Computed values

HSE gives Sr4Ru2O9 (P321) a calculated least direct gap of 2.76 eV.
HSE gives the calcium yttrium telluride CaY2Te4 (#62) a calculated least direct gap of 2.14 eV.
HSE gives Ba3PO2N2H (Pnma) a calculated least direct gap of 3.57 eV and a calculated band gap with spin-orbit coupling of 3.53 eV.
r2SCAN+U gives Al2NiBe2GeO8 (#11) a calculated least direct gap of 4.12 eV and a calculated band gap with spin-orbit coupling of 4.07 eV.
HSE gives ordered W0.5Mo0.5O3 (#14) a calculated least direct gap of 3.06 eV and a calculated band gap with spin-orbit coupling of 3.05 eV.
HSE06+D3 gives W7Se2S28 (#1) a calculated least direct gap of 2.44 eV, a calculated band gap with spin-orbit coupling of 2.21 eV, a density of 4.84 g/cm³ and an energy above competing phases of 43 meV/atom.
HSEsol predicts that Cu2BeTiTe4 (P-42m) has a calculated least direct gap of 1.87 eV, a calculated band gap with spin-orbit coupling of 1.62 eV, a density of 5.77 g/cm³ and an energy above competing phases of 21 meV/atom.
r2SCANh predicts that Ca6SnO8 (Fm-3m) has a calculated least direct gap of 4.76 eV, a calculated band gap with spin-orbit coupling of 4.75 eV, a density of 3.77 g/cm³ and an energy above competing phases of 13 meV/atom.
HSE gives Zn3Al2Ge3P8 (I-43m) a calculated least direct gap of 1.53 eV.
HSE predicts that ZnCaAsF (#129) has a calculated least direct gap of 1.94 eV and a calculated band gap with spin-orbit coupling of 1.85 eV.
HSE gives ordered CuAlTe1.5S0.5 (#5) a calculated least direct gap of 2.05 eV and a calculated band gap with spin-orbit coupling of 1.93 eV.
r2SCAN+rVV10 predicts that the cesium sodium palladium telluride CsNaPdTe2 (#44) has a calculated least direct gap of 1.40 eV.
HSE gives the magnesium zinc tantalum oxide Mg2Zn2Ta2O9 (#165) a calculated least direct gap of 4.98 eV, a calculated band gap with spin-orbit coupling of 4.96 eV, a density of 6.96 g/cm³ and an energy above competing phases of 23 meV/atom.
HSE predicts that CsCuCl2 (I4/mcm) has a calculated least direct gap of 4.64 eV and a calculated band gap with spin-orbit coupling of 4.33 eV.
HSE gives EuB2O4 (#14) a calculated least direct gap of 4.03 eV and a calculated band gap with spin-orbit coupling of 3.74 eV.
HSE gives NaLiBe3O4 (P-1) a calculated least direct gap of 7.78 eV.
HSE predicts that Al3CaSiN5 (#4) has a calculated least direct gap of 5.16 eV.
HSE predicts that Ga2InZnAs3Te (#7) has a calculated least direct gap of 1.17 eV and a calculated band gap with spin-orbit coupling of 1.00 eV.
HSE predicts that Gd2Ge2O7 (P41212) has a calculated least direct gap of 5.67 eV.
HSE predicts that MgGd2La2CaSi2O12 (#142) has a calculated least direct gap of 4.45 eV.
r²SCAN predicts that the cesium hafnium nitride CsHf2N3 (#160) has a calculated least direct gap of 2.24 eV.
HSE gives the bismuth indium selenide BiInSe2 (#11) a calculated least direct gap of 0.39 eV.
r2SCANh gives the magnesium mercury arsenide Mg2HgAs2 (#73) a calculated least direct gap of 1.02 eV, a calculated band gap with spin-orbit coupling of 0.71 eV, a density of 5.44 g/cm³ and an energy above competing phases of 92 meV/atom.
In experiments on Sr2GaNbO6 (I4/m), the band gap is 3.8 eV (powder, diffuse reflectance). HSE gives Sr2GaNbO6 (I4/m) a calculated least direct gap of 4.96 eV and a calculated band gap with spin-orbit coupling of 4.92 eV.
HSE gives Y3Sb5O12 (#217) a calculated least direct gap of 4.26 eV.
HSE gives Nb2O2F3 (#15) a calculated least direct gap of 1.42 eV and a calculated band gap with spin-orbit coupling of 1.02 eV.
HSE gives orthorhombic perovskite PuBaO3 a calculated least direct gap of 2.81 eV and a calculated band gap with spin-orbit coupling of 2.75 eV.
HSE gives Ga2SiO5 (Pnma) a calculated least direct gap of 5.50 eV, a calculated band gap with spin-orbit coupling of 5.41 eV, a density of 4.55 g/cm³ and an energy above competing phases of 19 meV/atom.
HSE gives Cs3Bi2P3O12 (#15) a calculated least direct gap of 4.93 eV and a calculated band gap with spin-orbit coupling of 4.14 eV.
r2SCAN+rVV10 predicts that the zirconium molybdenum oxide ZrMo2O8 (#5) has a calculated least direct gap of 2.75 eV.
HSE gives IrSr2SbO6 (#14) a calculated least direct gap of 1.89 eV and a calculated band gap with spin-orbit coupling of 1.79 eV.
HSE predicts that Cs2Rb2Ge4Nb2O15 (#5) has a calculated least direct gap of 4.61 eV.